When ordered PbS0.5Te0.5 [P4/nmm] (external pressure of 1.5 GPa) is calculated with r²SCAN, the volume is 30.1 Å³ per atom.
We ran PBEsol on the magnesium lead oxide MgPbO3 [R3c] and found that its volume is 12.1 Å³ per atom.
When the tungsten vanadium carbide WVC2 [Pmm2] is calculated with r²SCAN, the volume is 9.9 Å³ per atom.
When the scandium gallium oxide ScGaO3 [R3c] is calculated with PBE, the volume is 11.0 Å³ per atom.
When CdZn4Se5 [I-4m2] (-2% biaxial strain in the (100) plane) is calculated with PBEsol, the volume is 23.0 Å³ per atom.
We ran PET-MAD-S 1.6+D3(BJ) (machine-learned potential) on trigonal Se [P3221] (external pressure of 4.5 GPa) and found that its volume is 22.8 Å³ per atom. As measured, Se (P3121) at ambient pressure has a volume of 26.10 Å³/atom (diffraction).
When the rubidium lithium copper bromide RbLiCuBr4 [I-4m2] is calculated with PBEsol, the volume is 34.1 Å³ per atom.
When ordered Ge0.5Si0.5O2 [Cmmm] (uniaxial strain ε = -1.2% along [001]) is calculated with rigid-ion Morse (force field), the volume is 8.8 Å³ per atom.
We ran MACE-MPA-0 (machine-learned potential) on the barium lead zirconium oxide BaPbZr2O6 [Amm2] and found that its volume is 15.3 Å³ per atom.
When Hg3S2Se [P3m1] is calculated with Stillinger-Weber (force field), the volume is 26.1 Å³ per atom.
We ran GFN1-xTB (tight binding) on Si4Ge2CSn [P3m1] (P3m1-ordered, unlike-pair fraction 27%) and found that its volume is 20.4 Å³ per atom.
When ordered AuCl0.5I0.5 [P4mm] is calculated with r²SCAN+D4, the volume is 26.1 Å³ per atom.
When CsSnClI2 [Pmmm] is calculated with PBE, the volume is 43.9 Å³ per atom.
We ran PET-MAD-S 1.6 (machine-learned potential) on the tin phosphide Sn3P4 [P63/m] and found that its volume is 29.7 Å³ per atom.
We ran PBEsol on the tungsten molybdenum silicide W2MoSi6 [C2/m] and found that its volume is 13.3 Å³ per atom.
When anti-CdCl2-type Cs2O (biaxially strained by -1.5% in the (0001) plane) is calculated with PET-MAD-S 1.6 (machine-learned potential) (remark: doubtful: it relaxed to a cell whose proportions differ from the given one's by over 8%), the volume is 32.6 Å³ per atom. In experiments on unstrained Cs2O (R-3m), the volume is 33.10 Å³/atom (diffraction).
We ran r²SCAN on zinc-blende BP [F-43m] (biaxially strained by -4.5% in the (111) plane) and found that its volume is 10.7 Å³ per atom. Experiment gives unstrained BP (F-43m) a volume of 11.77 Å³/atom (diffraction).
We ran PET-OMat-S (machine-learned potential) on Co2Cu3 intermetallic [R-3m] (biaxially strained by +0.5% in the (0001) plane) and found that its volume is 11.5 Å³ per atom.
We ran r²SCAN on Nb4CN2 [I4/mmm] (biaxially strained by -0.75% in the (001) plane) and found that its volume is 12.0 Å³ per atom.
We ran rev-vdW-DF2 on Au6SnSb [Pmm2] and found that its volume is 20.3 Å³ per atom.
When SrAl4 intermetallic [I4/mmm] is calculated with PET-MAD-S 1.6 (machine-learned potential), the volume is 22.2 Å³ per atom.
We ran PBE on Na3VAs2Cl2 [Fmm2] (at 1 GPa) and found that its volume is 24.1 Å³ per atom.
When B11 TiAg (uniaxial strain ε = +1.5% along [100]) is calculated with LDA, the volume is 16.1 Å³ per atom. As measured, unstrained TiAg (P4/mmm) has a volume of 17.17 Å³/atom (diffraction).
When ordered Ga0.875In0.125As [Pm] is calculated with PBEsol, the volume is 23.3 Å³ per atom.
When the indium gallium aluminum nitride In3Ga2Al3N8 [Pm] is calculated with PBEsol, the volume is 12.4 Å³ per atom.
When the hafnium tin nitride Hf5SnN6 [C2/m] (biaxially strained by +2.4% in the (010) plane) is calculated with PBEsol, the volume is 12.4 Å³ per atom.
When ordered Ge0.25Si0.75 [Pmm2] (external pressure of 3 GPa) is calculated with PBEsol, the volume is 20.1 Å³ per atom.
We ran PBE on ordered Ta0.5Nb0.5W [F-43m] (external pressure of 6 GPa) and found that its volume is 16.5 Å³ per atom.
When spinel CdCr2Se4 (uniaxial strain ε = -2% along [111]) is calculated with PBE, the volume is 22.7 Å³ per atom. As measured, unstrained CdCr2Se4 (Fd-3m) has a volume of 22.12 Å³/atom (diffraction).
We ran r²SCAN on ordered Cd0.5Zn0.5O [P1] (Cm-ordered, unlike-pair fraction 58%) and found that its volume is 14.0 Å³ per atom.
We ran PBE on Ru2PtNi intermetallic [P3m1] and found that its volume is 13.7 Å³ per atom.
We ran r²SCAN on cubic CsGeBr3 [Pm-3m] and found that its volume is 33.8 Å³ per atom.